## tetragonal lutetium oxide iodide [P4/nmm]
rVV10 results
density: 7.582 g/cm^3
avg. NN distance r_NN: 2.600 angstrom
lattice constant a: 3.890 angstrom
cell length c: 9.201 angstrom
Lu-site bond length averaged over the 4 nearest neighbours: 2.225 angstrom
expt.: a = 3.858, c = 9.189 Å (293 K, diffraction)

## V3B4 [Immm]
LDA results
average DOS within approximately ±0.2 eV of the Fermi level: 0.417 states/eV per atom

## tetragonal MgTiZn [P4/nmm]
r2SCAN results
density: 4.353 g/cm^3
avg. NN distance r_NN: 2.748 angstrom
lattice constant a: 3.181 angstrom
cell length c: 10.37 angstrom
Ti-site bond length averaged over the 13 nearest neighbours: 2.919 angstrom

## orthorhombic HfWTi2Si4 [Pmm2], at 6 GPa
vdW-DF3-opt2 results
V/N: 14.9 Å³ per atom